Computed values

NaHgH3 (#221); r2SCAN; mean atomic volume: 12.4 A^3/atom
(11-20)-oriented AgAl surface (#187), 8.9 Å film; PBE (remark: doubtful); mean density of states in a window of roughly ±0.2 eV centred on EF: 0.436 states/eV per atom
Mg2HgSeTe2 (#119), under +2.4% of biaxial strain in the (001) plane (on the ordered crystal's own axes); PBEsol; lattice parameter a: 4.613 Å; unit-cell parameter c: 17.69 Å
WMoS2Se2 (#6), isolated sheet, 3 layers; HSE06@PBE; conduction band minimum below the vacuum level: 3.74 eV
(0001)-oriented AuCu3O2 surface (#166), 8.7 Å film; PET-OMat-S (machine-learned potential); specific surface energy: 0.51 J/m²
NiAlF5 (C2/m), Si substituting for Al, 1 in 4; LDA+U; total magnetic moment per cell: 1 μB; largest on-site spin moment: 1.868 μB
Sc2InAlN4 (Cm), neutral Al-on-Sc antisite (site 1 of 2), 32-atom cell; PBEsol0; theoretical maximum gap around the Fermi energy: 3.370 eV; theoretical electronic gap between occupied and empty levels: 3.370 eV
CrOCl, Se_Cl center in a sheet, 12.5% Se; PBE+U (remark: doubtful); conduction band minimum below the vacuum level: 5.67 eV
AlCu (#166); EAM (force field); mean atomic volume: 13.0 A^3/atom; vs observed: AlCu (C2/m): volume = 14.03 Å³/atom (diffraction)
AuZn (#166); PBEsol; mean atomic volume: 15.3 A^3/atom; vs observed: AuZn (Pm-3m): volume = 15.58 Å³/atom (diffraction)
(010)-oriented AgCuSnSe3 surface (#8), 6.2 Å film; PBE; VBM depth below vacuum: 5.01 eV
InGaPAs (#8), Si_P center (next to 3 Ga and 1 In), 1 in 8; r2SCAN (remark: doubtful: it includes the strain energy of another functional's geometry); energy of substitution: 1.54 eV
(100)-oriented Ga2AlAsSb2 surface (#44), 4.3 Å film; HSE06@PBE; theoretical VBM–CBM gap: 1.37 eV
ordered In0.75Al0.25N (#160), neutral Al_In center (site 3 of 3), 32-atom cell, from the pure elements; PBE+D3(BJ) (remark: doubtful: it includes the strain energy of another functional's geometry); formation energy E_f: -2.62 eV
(001)-oriented IrCo2 surface (#15), 10.4 Å film; PBE; specific surface energy: 2.19 J/m²
SnSi11 (C2); PBE (remark: doubtful); electron effective mass: 0.37 mₑ